Computed values

Cs2Li2SiO4 in P-1 was studied in G0W0 with the Bethe-Salpeter equation (from r2SCAN) (remark: estimated for the indirect exciton, with the direct one at 6.14 eV), where its theoretical optical band gap (G0W0-BSE) equals 5.99 eV.
Within DFT (r2SCAN), cubic Pb in No. 225 is found to have a volume per atom of 31.2 A^3/atom. When it is measured, the volume is 30.33 Å³/atom (diffraction).
hexagonal AsMnRh in No. 189 was studied in DFT (r2SCAN), where its rigidity modulus equals 53 GPa and its Young's modulus equals 141 GPa.
rhombohedral FeO2Tl in No. 167 was studied in DFT (r2SCAN), where its magnetic moment per atom equals 0.00 μB per atom.